First-principles data

GeCd2Zn3O6 (R3)
functional: PBEsol
formation energy from the elements: -1.25 eV atom⁻¹

AgPd2Zn (No. 225), at 4 GPa
functional: MS2
average volume per atom: 14.4 Å³ per atom

HSY (No. 187)
functional: HSE06
calculated energy gap: 2.50 eV

h-BN-type magnesium monoxide, at 8 GPa
functional: r2SCAN
average volume per atom: 10.4 Å³ per atom
observed: MgO (Fm-3m) at ambient pressure: volume 9.35 Å³/atom (300 K, diffraction)